Calculated properties

| compound | symmetry | case | functional | volume [Å^3/atom] | measured |
|---|---|---|---|---|---|
| rhombohedral YScSe2 | R3m, #160 | - | r2SCAN | 22.3 | - |
| rhombohedral Hf3TiS8 | R-3m, #166 | - | LDA | 20.5 | - |
| monoclinic CdZn3Se2Te2 | Pm, #6 | - | HSE06 | 27.5 | - |
| Cu3Al | I4/mmm | - | LDA | 11.5 | - |
| AlHf4N4 | I4/m | - | MACE-MPA-0 (machine-learned potential) | 12.3 | - |
| rhombohedral Mg2BeHgS4 | R3m, #160 | - | PET-OMat-S (machine-learned potential) | 21.8 | - |
| monoclinic K2PbZrTe4 | P2/m, #10 | - | HSE06 | 35.5 | - |
| Si-III | - | at 4 GPa | modified Tersoff (force field) | 17.4 | Si (Ia-3) at ambient pressure: volume 18.26 Å³/atom (diffraction) |
| orthorhombic Sc2ZrN3 | Immm, #71 | -1.5% uniaxial strain along [010] | HSE06 | 11.4 | - |
| rhombohedral Ba2ZnGe | R3m, #160 | - | HSE06 | 38.7 | - |
| trigonal Cd3Mg3S2Se4 | P3m1, #156 | - | HSE06 | 26.4 | - |
| Ba2GdSbO6 | Fm-3m | - | HSE06 | 15.3 | - |
| orthorhombic ZnSbSe | Pmn2_1, #31 | - | r2SCAN | 23.5 | - |
| tetragonal LaBiO2Se | I4mm, #107 | - | MACE-MPA-0 (machine-learned potential) | 20.1 | - |
| C16 Zr2Ni | I4/mcm | - | PBEsol | 17.7 | volume 18.47 Å³/atom (diffraction) |
| rhombohedral Sn2BiSbSe5 | R3m, #160 | - | r²SCAN+rVV10 | 28.3 | - |